DFT results

- Ag<sub>2</sub>MgSnTe<sub>4</sub> (I-42m), Zn<sub>Mg</sub>, site fraction 1/5: r²SCAN calculated largest gap near E<sub>F</sub> 0.309 eV, calculated occupied-unoccupied gap 0.309 eV
- ZnWO4 (P2/c), Ga substituting for Zn, 1 in 4: HSE06 calculated largest gap near E<sub>F</sub> 4.210 eV, calculated occupied-unoccupied gap 0.000 eV
- CdMg<sub>2</sub>Te<sub>4</sub>Zn (Amm2), Cd<sub>Zn</sub><sup>0</sup>, 48 atoms per supercell: r²SCAN calculated largest gap near E<sub>F</sub> 1.963 eV, calculated occupied-unoccupied gap 1.963 eV
- F<sub>6</sub>NaRb<sub>2</sub>Tl (Fm-3m), Pb<sub>Tl</sub>, site fraction 1/4: HSE12s (remark: doubtful) calculated largest gap near E<sub>F</sub> 3.356 eV
- CdHg<sub>2</sub>S<sub>6</sub>Zn<sub>3</sub> (P3m1), Ga<sub>Zn</sub> (site 2 of 3), site fraction 1/9: r²SCAN calculated largest gap near E<sub>F</sub> 0.391 eV, calculated occupied-unoccupied gap 0.000 eV
- CaV2O5 (P21/m): r2SCAN+D3(BJ) calculated largest gap near E<sub>F</sub> 2.033 eV, calculated occupied-unoccupied gap 1.145 eV
- O<sub>7</sub>TaY<sub>3</sub> (Cmcm): HSE06 calculated largest gap near E<sub>F</sub> 5.203 eV, calculated occupied-unoccupied gap 5.203 eV
- Ge5Si11 (P3m1): MN15 calculated largest gap near E<sub>F</sub> 2.170 eV, calculated occupied-unoccupied gap 2.170 eV
- KLaO<sub>6</sub>Ti<sub>2</sub> (P4/mmm): HSE06 calculated largest gap near E<sub>F</sub> 3.318 eV, calculated occupied-unoccupied gap 3.318 eV
- Ga<sub>2</sub>S<sub>2</sub>Se<sub>2</sub>Sr (Cccm): r2SCAN+rVV10 calculated largest gap near E<sub>F</sub> 2.567 eV, calculated occupied-unoccupied gap 2.567 eV
- Si<sub>7</sub>Sn (P2/m), Al<sub>Si</sub> (site 5 of 7), site fraction 1/28: HSE06 calculated largest gap near E<sub>F</sub> 0.593 eV, calculated occupied-unoccupied gap 0.000 eV
- Cr<sub>5</sub>CsSe<sub>8</sub> (C2/m), V<sub>Cr</sub><sup>0</sup> (site 3 of 3), 28 atoms per supercell: r²SCAN calculated largest gap near E<sub>F</sub> 0.209 eV, calculated occupied-unoccupied gap 0.000 eV
- magnesium orthosilicate (Fd-3m): DD-RSH-CAM calculated largest gap near E<sub>F</sub> 9.388 eV, calculated occupied-unoccupied gap 9.388 eV; vs measured: Mg2SiO4 (forsterite, Pnma): optical gap 7.5 eV (single crystal, onset of absorption, possibly excitonic, band gap may be higher, optical transmission)
- NbGa5Se9 (P1), middle pair: PBEsol0 calculated largest gap near E<sub>F</sub> 1.922 eV, calculated occupied-unoccupied gap 1.922 eV, cell spin magnetic moment 4 μB, maximum atom-resolved spin moment 1.278 μB
- In4AlP3As2 (Cm), Si substituting for As, 1 in 6: r2SCAN+SOC calculated largest gap near E<sub>F</sub> 0.888 eV, calculated occupied-unoccupied gap 0.000 eV
- Cd<sub>3</sub>Se<sub>2</sub>Te<sub>4</sub>Zn<sub>3</sub> (Pm): WC calculated largest gap near E<sub>F</sub> 0.754 eV, calculated occupied-unoccupied gap 0.754 eV
- SiO2 (P1), neutral Si vacancy (site 3 of 3), 48-atom cell: DD-PBE0 calculated largest gap near E<sub>F</sub> 9.911 eV, calculated occupied-unoccupied gap 9.911 eV; vs measured: undoped SiO2 (amorphous, fused silica): band gap 9.0 eV (298 K)
- Hf<sub>2</sub>PtSe<sub>4</sub>Te<sub>2</sub>, V<sub>Te</sub><sup>0</sup> (next to 3 Hf) in a sheet, 27 atoms per supercell: LDA calculated largest gap near E<sub>F</sub> 0.460 eV, calculated occupied-unoccupied gap 0.460 eV
- CuCNS (P63mc), Co substituting for Cu, 1 in 8: HSE06 calculated largest gap near E<sub>F</sub> 2.975 eV, calculated occupied-unoccupied gap 2.975 eV, cell spin magnetic moment 2 μB, maximum atom-resolved spin moment 1.852 μB; vs measured: undoped CuCNS (P63mc): band gap 3.6 eV
- CsP2H3O6 (P-1), S substituting for P (site 2 of 2), 1 in 4: HSE06 (remark: doubtful) calculated largest gap near E<sub>F</sub> 2.419 eV
- Cd<sub>5</sub>HgS<sub>4</sub>Te<sub>2</sub> (P1), Hg<sub>Te</sub><sup>0</sup> (next to 3 Cd and 1 Hg), 24 atoms per supercell: r²SCAN calculated largest gap near E<sub>F</sub> 0.547 eV, calculated occupied-unoccupied gap 0.547 eV
- FNaO<sub>4</sub>SZn (C2/c), Cl<sub>O</sub> (site 2 of 2), site fraction 1/16: DD-RSH-CAM calculated largest gap near E<sub>F</sub> 4.990 eV, calculated occupied-unoccupied gap 4.990 eV, cell spin magnetic moment 1 μB, maximum atom-resolved spin moment 0.169 μB
- kesterite CZTSe (I-4), S<sub>Se</sub>, site fraction 1/20: HSE12 calculated largest gap near E<sub>F</sub> 1.294 eV, calculated occupied-unoccupied gap 1.294 eV; vs measured: undoped Cu2ZnSnSe4 (I-4): band gap 1.0 eV
- CuGaSi2O6 (R3): PBEsol+D3(BJ) calculated largest gap near E<sub>F</sub> 0.918 eV, calculated occupied-unoccupied gap 0.383 eV